First-principles data

HSE06+D3 run on ordered InTe0.5Se0.5 [P3m1, no. 156], P3m1 order with 0% unlike pairs finished: ρ = 5.470 g cm⁻³, average nearest-neighbor distance = 2.738 Å
SevenNet-l3i5 (machine-learned potential) run on Ru2NiCu2Al5 intermetallic [Cm, no. 8] finished: compression modulus = 134 GPa
vdW-DF-C09 run on La2C2P4ClF [Pm, no. 6] (remark: doubtful: the gap is so narrow that the bands may be crossed or inverted) finished: computed min. direct gap = 0.441 eV
DFT-PBEsol run on TaVAl6 intermetallic [Cmmm, no. 65], -1% biaxial strain in the (010) plane finished: atomic volume = 14.8 Å³/atom
PET-OMat-S (machine-learned potential) run on UPtSn intermetallic [P-62m, no. 189], +0.5% uniaxial strain along [1-100] finished: atomic volume = 22.3 Å³/atom; vs experiment: unstrained UPtSn (F-43m): volume 24.14 Å³/atom (diffraction)
DFT (r2SCAN) run on MoCu3 intermetallic [Pm-3n, no. 223] finished: ΔE_f = 0.52 eV/atom
DFT-PBEsol run on α-tungsten trioxide [P4/nmm, no. 129], +2.25% shear strain between [100] and [001] finished: ΔE vs. the undeformed cell = 1.343 meV/atom, shear stress = 1.366 GPa
DFT-PBEsol run on Ru2Co2Ni intermetallic [I4mm, no. 107] finished: atomic volume = 11.5 Å³/atom
DFT (LDA) run on cesium scandium bismuth sulfide (Cs2Sc2Bi2S) [I4/mmm, no. 139] finished: computed band gap = 0.00 eV
PET-OMat-S (machine-learned potential) run on palladium nickel germanide (PdNi2Ge4) [R-3m, no. 166] finished: G_VRH = 47.80 GPa, VRH-averaged elastic modulus E = 126.9 GPa, C11 = 172.1 GPa, C12 = 111.4 GPa, C13 = 75.84 GPa, C33 = 232.2 GPa
DFT (LDA) run on WSiSe [P4/nmm, no. 129] (remark: doubtful: it includes the strain energy of another functional's geometry) finished: ΔE_f = -0.17 eV/atom
r²SCAN+rVV10 run on potassium cobalt oxide (K4Co7O16) [P21, no. 4] finished: atomic volume = 12.1 Å³/atom
DFT (r2SCAN) run on gold tin antimonide (AuSnSb) [F-43m, no. 216] finished: atomic volume = 26.1 Å³/atom
DFT-PBEsol run on magnesium lead zinc sulfide (Mg2PbZnS4) [Pm, no. 6] finished: ΔE_f = -0.92 eV/atom
SevenNet-0 (machine-learned potential) run on Sc2NaSbO6 [R3, no. 146], on the lattice of NaSc2BiO6 finished: G_VRH = 50.43 GPa, VRH-averaged elastic modulus E = 128.7 GPa, C11 = 188.2 GPa, C12 = 77.65 GPa, C13 = 45.26 GPa, C33 = 159.8 GPa
DFT (LDA) run on Nb6GaBi [Pm-3] (remark: doubtful: the average over energy may be far from the value at the Fermi level itself, and can even change the other way) finished: DOS within ~0.2 eV of E_F = 1.424 states/eV per atom
PBEsol+D3 run on Ga2MgSSe3 [P1, no. 1], +2% uniaxial strain along [001], other dimensions held finished: ΔE vs. the undeformed cell = 2.360 meV/atom, stress along the uniaxial loading direction (positive for tension) = 1.557 GPa
HSEsol run on calcium gallium oxide (Ca2Ga2O5) [Ima2, no. 46], -2.4% uniaxial strain along [010] finished: computed band gap = 3.99 eV
DFT (r2SCAN) run on Pt4Co4Ga intermetallic [I4/mmm, no. 139] finished: ΔE_f = -0.20 eV/atom
DFT (r2SCAN) run on calcium nickel oxide (CaNiO2) [P4/mmm, no. 123] finished: atomic volume = 11.4 Å³/atom
TASK run on MgAu2SiTe4 [I-42m] finished: reciprocal of the direction-averaged inverse hole effective mass = 0.197 m0
MACE-MPA-0 (machine-learned potential) run on ordered Ta0.875Nb0.125 [Pmmm, no. 47] finished: G_VRH = 32.08 GPa, VRH-averaged elastic modulus E = 91.26 GPa, Poisson's ratio (Voigt–Reuss–Hill average) = 0.422, polycrystalline longitudinal sound velocity = 3.933 km s⁻¹, polycrystalline transverse sound velocity = 1.442 km s⁻¹, Debye temperature from elastic constants = 185.0 K
HSE12 run on CoPd4In3 intermetallic [P2/m, no. 10], +0.8% biaxial strain in the (001) plane finished: DOS within ~0.4 eV of E_F = 0.248 states/eV per atom, maximum local spin moment = 2.002 Bohr magnetons
DFT (r2SCAN) run on Co2MnGa [P4/mmm], started as P4/mmm (form 1) finished: unit-cell edge length a = 2.882 Å, unit-cell edge length c = 5.643 Å, ρ = 8.592 g cm⁻³, average nearest-neighbor distance = 2.476 Å, shortest interatomic distance involving Co = 2.474 Å